Simulation summary

- Ca3Mg2Au3 [P63/mcm, No. 193], neutral gold vacancy (VAu), 32 atoms/cell: r2SCAN-L DOS within ~0.4 eV of E_F 0.559 states/eV per atom
- LaYO4 [Cm], (010) surface, 7.9 Å film: EV93 computed energy gap 2.1 eV
- Ba2MgAu [R3m, No. 160]: PET-OMat-S (machine-learned potential) lowest zone-centre optic mode frequency (negative when imaginary) 44.96 cm⁻¹
- TaNi8 [I4/mmm], Au substituting for Ni (next to 11 Ni and 1 Ta), 1 in 24: DFT (r2SCAN) unit cell dimension a 7.615 Å, c lattice constant 3.546 Å, average nearest-neighbor distance at the 12-coordinate dopant site 2.573 Å, volumetric strain based on volume per atom 2.428 %
- Hf3TiV2Si4Ge2 [Pmm2]: DFT (r2SCAN) (remark: doubtful: the cell and its end members may not have kept one structure) mixing enthalpy with respect to Cmmm Ti2VSi2Ge and Cmmm Hf2VSi2Ge 9.003 meV atom⁻¹
- Sc6TeO12 [R-3, No. 148], titanium-for-scandium substitution (TiSc), substitution level 1/12: hybrid DFT (HSE06) energy of substitution 2.2 eV
- SnGe5 [P21/m, No. 11], (0 1 0) facet, 8.2 Å film with H-terminated surfaces: DFT (PBEsol) ionization energy 4.4 eV
- Ta2CS2, neutral sulfur vacancy (VS) in a sheet, 35-atom simulation cell, with respect to the elemental phases: r2SCAN+SOC energy of formation 2.3 eV
- MgGaAlSe3Te [P1]: SCAN+rVV10 (remark: doubtful: the cell isn't fully relaxed) direction-averaged hole mass m_h (harmonic mean) 0.949 m_e
- Ag2CuZn3 [Cmmm], (010) surface, 19.0 Å film: DFT (PBEsol) surface energy γ 1.3 J m-2
- Ba2NiB2O6 [C2/m, No. 12], (1 0 0) facet, film thickness 12.3 Å: DFT (PBEsol) E_vac − E_CBM 2.9 eV
- TiSn3S2Se6 [P3m1, No. 156], zirconium-for-titanium substitution (ZrTi), substitution level 1/4: rVV10 energy of substitution -0.9 eV
- TlCdSbCl6 [P312, No. 149], (11-20) facet, film thickness 3.4 Å: DFT (PBEsol) ionization energy 6.6 eV
- TaNO [C2/m]: PBE0@PBE computed lowest direct bandgap 4.434 eV; vs experimental value: smallest direct gap 2.59 eV (powder, optical)
- LaCu2GaGe [P4/nmm], (100) surface, 4.2 Å film: DFT (PBEsol) surface energy γ 1.4 J m-2
- Nb2Cr [I4/mmm, No. 139], neutral antisite niobium on the chromium sublattice (NbCr), 27 atoms/cell: DFT (r2SCAN) DOS within ~0.4 eV of E_F 1.072 states/eV per atom